| Crystal | Symmetry | Theory | Remark | ΔE<sub>f</sub> [eV/atom] | expt. |
|---|---|---|---|---|---|
| niobium diboride | R-3m | r2SCAN meta-GGA | - | -0.28 | NbB2 (P6/mmm): formation enthalpy -198 kJ/mol (298 K, calorimetry) |
| TiPdNiIn | F-43m | OFR2 | - | -0.46 | - |
| Au3 Bi1 S4 | I-42m | DFT-LDA | - | -0.01 | - |
| TiCo4Au | F-43m | MACE-MPA-0 (machine-learned potential) | - | -0.15 | - |
| Si1 W1 Zr1 | Ima2 | HSE06 hybrid DFT | doubtful: it includes the strain energy of another functional's geometry | -0.44 | - |
| tungsten diselenide | P4<sub>2</sub>/mnm | OFR2 | - | -0.13 | WSe2 (P63/mmc): formation enthalpy -185.3 kJ/mol, or -0.6402 eV/atom (298 K) |
| Pd2GeSi | Pmc21 | DFT-LDA | - | -0.56 | - |
| Mg2 Se3 Sr1 | Immm | PET-MAD-S 1.6 (machine-learned potential) | - | -1.71 | - |
| Al1 Ga1 N1 P1 | R3m | r²SCAN+rVV10 | doubtful: it includes the strain energy of another functional's geometry | -0.53 | - |
| galena (PbS) | Fm-3m | HSE06 hybrid DFT | doubtful: it includes the strain energy of another functional's geometry | -0.57 | formation enthalpy -98.3 kJ/mol (rocksalt, 300 K) |
| Hg2 S1 Se1 Te2 Zn2 | Cmm2 | revTPSS | doubtful: it includes the strain energy of another functional's geometry | -0.27 | - |
| Au1 Ir2 Sc4 | R-3m | r²SCAN+SOC | - | -0.95 | - |
| Au2NiAg3In2 | C222 | DFT (PBEsol) | - | -0.07 | - |
| Bi2OSe2 | Cmc21 | r²SCAN+D3(BJ)-ATM | doubtful: it includes the strain energy of another functional's geometry | -0.69 | - |
| CaIrAu | Imma | vdW-DF-cx | doubtful: it includes the strain energy of another functional's geometry | -0.45 | - |
| Ba1 Ca4 Sb4 Sr3 | Amm2 | AM05 | doubtful: it includes the strain energy of another functional's geometry | -0.91 | - |
| AlGa3PAsSb2 | Pm | DFT-LDA | - | -0.21 | - |
| Ca1 Hg1 Ni4 | F-43m | r2SCAN meta-GGA | doubtful: the cells may be in different spin or electronic states, so their differences needn't come from the stated change | -0.07 | - |
| beta-vanadium pentoxide | P2<sub>1</sub>/m | r²SCAN+D3(BJ) | - | -2.44 | V2O5 (Pmmn): formation enthalpy -1562 kJ/mol (298 K) |
| N3 Ta1 W2 | P6<sub>3</sub>mc | DFT (PBEsol) | - | -0.38 | - |
| SnPb3Se2Te2 | Fmm2 | HSE06 hybrid DFT | - | -0.46 | - |
| Al8 Ni1 Ti2 | P4/mmm | MACE-MPA-0 (machine-learned potential) | - | -0.42 | - |
| Al4 Sc1 Ti1 | F-43m | HSE06 hybrid DFT | - | -0.43 | - |
| N6 Ta5 V1 | P-6 | PET-OMAD-S (machine-learned potential) | - | -1.28 | - |